First-principles data

Compound, Space group, Case, Method, Remark, Result, experiment
orthorhombic potassium niobate, -, "+2.4% (001) biaxial strain, out-of-plane dimension fixed", GGA-PBEsol, without LO-TO splitting, highest phonon wavenumber at q = 0 (without LO–TO splitting) 570 cm-1, "unstrained KNbO3 (orthorhombic perovskite, Amm2): highest zone-centre phonon = 602 cm⁻¹ (ceramic, 300 K, Raman scattering)"
H3 I3 Se3 Ti1 Zr2, Cm, -, r2SCAN+D3(BJ), -, hole effective mass mh* harmonically averaged over directions 0.996 mₑ; frequency of the highest optical mode at Γ in the computed cell 1111 cm-1; ZrSeHI–TiSeHI mixing energy (R3m endmembers as reference) 10.68 meV per atom, -
Ag1 Au2 Cu9, P-3m1, -, GGA-PBEsol, -, E_f 0.0 eV/atom, -
Hg5 S2 Se2 Te1, R3m, -, r²SCAN, without LO-TO splitting, highest phonon wavenumber at q = 0 (without LO–TO splitting) 256 cm-1, -
ordered AlSb0.25As0.75, P-43m, -, revTPSS, -, hole effective mass mh* harmonically averaged over directions 0.224 mₑ; AlAs–AlSb mixing energy (F-43m endmembers as reference) 29.07 meV per atom, -
Ni1 Si1 Zn1, Pmmm, same cell size and shape as NiZnGa, AM05, -, net magnetization 0.0 Bohr magnetons per atom, -
Cl2 H1 K1, R-3m, -, PET-MAD-S 1.6 (machine-learned potential), -, elastic constant C44 0.49 GPa; Poisson's ratio (Hill) 0.434; polycrystalline longitudinal sound velocity 3.237 km s⁻¹; isotropic aggregate VS 1.105 km s⁻¹; elastic-constant Debye temperature TD 119.6 K, -
M-yttrium tantalate, C2/c, -, MS0, -, theoretical bandgap 4.6 eV, "optical gap = 5.0 eV (single crystal, absorption edge from Tauc plots of polarized transmittance)"
Ba1 Ca1 O8 Sn3, Cm, -, MACE-MPA-0+D3(BJ) (machine-learned potential), -, volume 15 Å³/atom, -
Ag1 Si3 Sr1, I4mm, ε_biax = -1.2% in the (110) plane, PBEsol+D3(BJ), -, volume 18 Å³/atom, -
Cu2 Rh1 Ti1, I4/mmm, -, GGA-PBEsol, -, elastic-constant Debye temperature TD 394.0 K, -
Ca1 Co2 Zr2, I4/mmm, -, rev-vdW-DF2, -, volume 20 Å³/atom, -
Ca1 O6 Se1 Si1, P312, -, r2SCAN+rVV10, -, theoretical bandgap 3.8 eV, -
LaGd3Y4Bi4, C2/m, -, r²SCAN, -, net magnetization 2.2 Bohr magnetons per atom, -
lanthanum oxytelluride (La2O2Te), I4/mmm, -, SCAN0, -, theoretical bandgap 3.7 eV, -
Cs2SrPb2Se4, C2/m, -1.5% biaxial strain in the (001) plane, GGA-PBEsol, doubtful, "average electronic part of the relative permittivity 6.421; n_avg (long-wavelength limit, mean over directions) 2.534", -